Calculated properties

1. Ag1 Cs3 O1 (#194): DFT-LDA (remark: without LO-TO splitting) highest phonon wavenumber at q = 0 (without LO–TO splitting) 348 cm⁻¹
2. 2H-ScCuO2 (P63/mmc), +2.4% biaxial strain in the (10-10) plane: DFT (PBEsol) cell length c 11.55 Å, density 4.526 g/cc, mean NN distance 1.910 Å, shortest O–neighbor distance in the first coordination shell 1.845 Å, first-shell O bond distance (max.) 1.845 Å, lattice strain perpendicular to the (10-10) planes -1.915 %; vs experiment: unstrained ScCuO2 (P63/mmc): a = 3.216, c = 11.408 Å (50 K, diffraction)
3. double perovskite Ba2ScNbO6: HSE06 hybrid DFT computed minimum vertical band gap 4.133 eV
4. MgLaInO4 (I4mm): DFT (PBEsol) electron band mass 0.27 m_e
5. Mo1 O9 W2 (#65), under biaxial strain of +3% in the (100) plane: DFT (PBE) computed minimum vertical band gap 1.016 eV
6. C1 Ge5 Si6 (#156), under biaxial strain of +3% in the (0001) plane: DFT (PBEsol) lattice strain perpendicular to the (0001) planes -1.203 %
7. 1:2 ordered perovskite Ba3MgNb2O9: optB86b-vdW (remark: doubtful) directionally averaged hole effective mass (harmonic mean) 1.288 m_e
8. Mg1 O2 Sn1 (#99): rev-vdW-DF2 average volume per atom 18.0 Å^3/atom
9. B6 Mo5 (#65), under biaxial strain of +3% in the (010) plane: DFT (PBEsol) first-shell Mo bond distance (max.) 2.442 Å, lattice strain perpendicular to the (010) planes -2.148 %
10. Si1 Ta1 (#194), P = 1.5 GPa: optB88-vdW (remark: without LO-TO splitting) highest phonon wavenumber at q = 0 (without LO–TO splitting) 456 cm⁻¹
11. ordered MgGe0.5Si0.5O3 (#146): DFT-LDA average volume per atom 9.2 Å^3/atom
12. ordered Ge0.4Si0.6 (#12), under biaxial strain of -2.4% in the (001) plane: Tersoff (force field) total energy per atom referenced to zero strain 12.37 meV per atom, ⟨σ_∥⟩ (tension positive) -3.998 GPa